FeB-type HfSi, +2.4% biaxial strain in the (100) plane, other dimensions held by DFT (PBEsol) → computed band gap Eg 0.00 eV
Zr3GeO8 (Pmmm) by DFT (PBE) → computed band gap Eg 1.19 eV
B1 LiH, -2% biaxial strain in the (111) plane by HSE06@PBE → computed band gap Eg 3.94 eV
In2Al3P5 (Imm2), -2% biaxial strain in the (100) plane by DFT (PBEsol) → computed band gap Eg 1.08 eV
Ba2CdO3 (C2/c) by DFT (PBEsol) → computed band gap Eg 2.10 eV
Au2CuSn3 (P-3m1), +1.5% uniaxial strain along [0001], other dimensions held by DFT (PBE) → computed band gap Eg 0.00 eV
Cd2STe (Cm), +3% biaxial strain in the (010) plane by hybrid DFT (HSE06) → computed band gap Eg 0.69 eV
Sr2HfZrO6 (I4/m) by hybrid DFT (HSE06) → computed band gap Eg 5.50 eV
SrZrO3 (Pnma), +0.75% biaxial strain in the (001) plane by DFT (PBE) → computed band gap Eg 3.76 eV
InSe, sheet by PBE0@PBE → computed band gap Eg 3.10 eV
pyrite-type PtP2 (Pa-3) by hybrid DFT (HSE06) → computed band gap Eg 1.80 eV
CdHgS2 (P3m1), +1.5% biaxial strain in the (0001) plane, other dimensions held by PBE0@PBE → computed band gap Eg 1.80 eV
Ta3CN2 (Amm2), -2.4% biaxial strain in the (001) plane by DFT (PBEsol) → computed band gap Eg 0.00 eV
vacancy-ordered double perovskite Cs2TeCl6, -1.5% uniaxial strain along [110], other dimensions held by GLLB-SC → computed band gap Eg 4.05 eV; vs expt.: unstrained Cs2TeCl6 (Fm-3m): optical gap 2.51 eV (powder, optical absorption edge)
InAlNSb (R3m), +4.5% shear strain between [0001] and [1-100] by WC → computed band gap Eg 0.00 eV
ZnGeO2 (Cmc21) by HSE06@PBE (remark: doubtful: the step to a band edge, which was taken from another method's bands, may not hold here) → computed band gap Eg 2.48 eV
HfTi2NbSi4 (Pmmm) by DFT (r2SCAN) → computed band gap Eg 0.00 eV
Nd2ZnTiO6 (P4/mmm) by revTPSS → computed band gap Eg 0.00 eV
K2Hg3Ge2S8 (C2), +3% uniaxial strain along [100], other dimensions held by HSE06@PBE → computed band gap Eg 2.42 eV; vs expt.: unstrained K2Hg3Ge2S8 (C2): band gap 2.7 eV
Sc2YN3 (Immm), on the lattice of Sc2InN3 by DFT (LDA) → computed band gap Eg 0.00 eV
VTi3Si8 (Pmm2) by DFT (r2SCAN) → computed band gap Eg 0.00 eV
SnSi2O6 (C222) by PBE0@PBE → computed band gap Eg 5.76 eV
InGaAl2O6 (R3) by GW (G0W0 from PBE) → computed band gap Eg 4.99 eV
MgCd3Se4 (Amm2) by DFT (PBE) → computed band gap Eg 0.86 eV